Calculated properties

r2SCAN gives rocksalt tantalum(IV) carbide a V/N of 11.1 Å3/atom. As measured, it has a volume of 11.04 Å³/atom (diffraction). PBEsol gives Zr2HfCN2 [P-3m1] a calculated bandgap energy of 0.00 eV. PBEsol predicts that HgCaO2 [R-3m, rhombohedral] has a static dielectric constant of 7.8. LDA (VWN) gives C49 TiSi2 [Cmcm] a mean density of states in a window of roughly ±0.2 eV centred on E_F of 0.265 states/eV per atom. PBEsol gives AlLiGeO4 [I-4, tetragonal] an elastic stiffness coefficient c33 of 107.9 GPa, an elastic stiffness coefficient c44 of 56.12 GPa, a polycrystalline Poisson's ratio ν (Hill average) of 0.261, a longitudinal wave speed c_L in a polycrystal of 5.659 km s⁻¹, an aggregate shear-wave velocity V_S of 3.216 km s⁻¹ and a Debye temperature from elastic constants of 462.4 K. PBEsol predicts that PtTe [P-6m2, hexagonal] has a V/N of 22.0 Å3/atom. Experiment gives PtTe (P63/mmc) a volume of 19.93 Å³/atom (diffraction). PBE predicts that K2HF [P4/mmm, tetragonal] has a V/N of 21.1 Å3/atom. PBEsol gives MgSrGe [P-6m2, hexagonal] an elastic stiffness coefficient c13 of 20.39 GPa, an elastic stiffness coefficient c33 of 40.02 GPa, an elastic stiffness coefficient c44 of 20.13 GPa, a ħω_p (directional average) of 1.984 eV, an ab-plane unscreened plasma frequency of 1.843 eV and an unscreened plasma frequency along c of 2.239 eV. PET-OMAD-S (machine-learned potential) predicts that Al3GaN4 [P-4m2] has an isotropic shear modulus μ (Hill approximation) of 110.5 GPa, a Young's modulus E in the Hill approximation of 277.8 GPa, an elastic stiffness coefficient c11 of 369.2 GPa, an elastic stiffness coefficient c12 of 56.28 GPa, an elastic stiffness coefficient c13 of 147.6 GPa and an elastic stiffness coefficient c33 of 275.1 GPa. PBEsol gives Pb2STe [R-3m] a V/N of 29.3 Å3/atom. GW (G0W0@PBE) gives zincblende zinc monoxide (under biaxial strain of +3% in the (111) plane, other dimensions fixed) a calculated smallest direct gap of 1.566 eV. As measured, unstrained ZnO (zinc blende, F-43m) has a band gap of 3.27 eV. PET-OMAD-S (machine-learned potential) predicts that Mo2PbBaO8 [I-4, tetragonal] has an isotropic shear modulus μ (Hill approximation) of 21.10 GPa, a Young's modulus E in the Hill approximation of 57.08 GPa, a max. Γ phonon freq. (computed cell) of 865.3 cm^-1, a ΔH_mix relative to BaMoO4 (I41/a) and PbMoO4 (I41/a) of 5.534 meV per atom, a polycrystalline Poisson's ratio ν (Hill average) of 0.353 and a longitudinal wave speed c_L in a polycrystal of 3.963 km s⁻¹. PBEsol gives GaSrGeH [P3m1, trigonal] a calculated bandgap energy of 0.40 eV. GLLB-SC gives antifluorite dilithium telluride [Fm-3m, cubic] a harmonic average of the effective mass of holes over crystal directions of 0.526 m_0. LDA predicts that PbH2 [P42/mnm] has a calculated bandgap energy of 0.00 eV. PBE predicts that Pt (platinum) [Fm-3m, cubic] has a mean density of states in a window of roughly ±0.4 eV centred on E_F of 1.559 states/eV per atom. HSE06 predicts that alpha2-trititanium aluminide has a calculated bandgap energy of 0.00 eV. Experimentally, it has a band gap of 0 eV (metallic, no gap). LDA (VWN) gives GaBP2 [R3m, rhombohedral] (remark: doubtful: the gap is so narrow that the bands may be inverted) a harmonic average of the effective mass of holes over crystal directions of 0.259 m_0. PET-OMAD-S (machine-learned potential) predicts that pyrite-type platinum diantimonide [Pa-3, cubic] has a longitudinal wave speed c_L in a polycrystal of 4.029 km s⁻¹, an aggregate shear-wave velocity V_S of 2.180 km s⁻¹ and a Debye temperature from elastic constants of 256.6 K. Experimentally, PtSb2 (Pa-3) has a Debye temperature of 325 K (single crystal, 300 K, calorimetric, approximate, n-type, n = 2.26e18 cm-3 at 77 K, heat capacity). PBEsol gives TiGeSi [Fdd2] a resistivity ρ at 300 K of 12.6 μΩ cm. PBEsol predicts that ZnGeN2 [R-3m] (-2.4% biaxial strain in the (0001) plane) (remark: without LO-TO splitting) has a highest-frequency Γ mode without LO–TO splitting of 660 cm^-1. Experiment gives unstrained ZnGeN2 (Pna21) a highest zone-centre phonon of 785.9 cm⁻¹ (single crystal, polarized micro-Raman). WC gives AlCu2Ru [Fm-3m, cubic] a calculated bandgap energy of 0.00 eV. PBEsol gives Ba2NCl [R-3m] a calculated density of 5.035 g cm⁻³, a ⟨d_NN⟩ of 2.888 Å, a cell length a of 4.046 Å, a lattice parameter c of 22.62 Å and a ⟨d_NN⟩ (N site, 6-fold coordination) of 2.757 Å. PBE predicts that Cu2BaSe2 [I4/mmm, tetragonal] ((001) biaxial strain, ε = -0.5%) has a strain energy per atom of 0.358 meV per atom and an average in-plane stress (σ_xx + σ_yy)/2 (tensile > 0) of -0.473 GPa. PBEsol predicts that TiMoN2 [P-6m2, hexagonal] (keeping the HfTiN2 lattice) has a mean density of states in a window of roughly ±0.2 eV centred on E_F of 0.688 states/eV per atom, a mean carrier speed at the Fermi energy of 3.175 10⁵ m/s, a ħω_p (directional average) of 4.496 eV, an ab-plane unscreened plasma frequency of 4.554 eV, an unscreened plasma frequency along c of 4.380 eV and a mean ρ_0 × λ over crystal directions of 8.449 10⁻¹⁶ Ω m². r2SCAN gives ceria (CeO2) [Fm-3m] (-1% biaxial strain in the (001) plane) a strain energy per atom of 3.953 meV per atom and an average in-plane stress (σ_xx + σ_yy)/2 (tensile > 0) of -4.183 GPa. r2SCAN predicts that Ti2InB [P63/mmc] (remark: without LO-TO splitting) has a highest-frequency Γ mode without LO–TO splitting of 602 cm^-1. PBEsol gives lithium niobite (LiNbO2) a harmonic average of the effective mass of holes over crystal directions of 0.637 m_0. vdW-DF-cx gives rutile tin(IV) oxide [P4_2/mnm, tetragonal] (at p = 1.5 GPa) a harmonic average of the effective mass of holes over crystal directions of 1.455 m_0. PBE predicts that fluorite-type lanthanum dihydride [Fm-3m, cubic] ((001) biaxial strain, ε = -1%) has a lowest Γ-point phonon frequency excluding acoustic modes (imaginary reported as negative) of 810.0 cm^-1. PBE gives Al2CuRh [Fm-3m, cubic] a mean density of states in a window of roughly ±0.2 eV centred on E_F of 0.361 states/eV per atom, a mean carrier speed at the Fermi energy of 8.385 10⁵ m/s, an isotropic shear modulus μ (Hill approximation) of 48.37 GPa, a Young's modulus E in the Hill approximation of 131.3 GPa, an elastic stiffness coefficient c11 of 176.3 GPa and an elastic stiffness coefficient c12 of 142.1 GPa. rSCAN gives AlSb [F-43m] (+3% uniaxial strain along [110], other dimensions held) a calculated smallest direct gap of 1.587 eV. Experiment gives unstrained AlSb (F-43m) a smallest direct gap of 2.27 eV (300 K).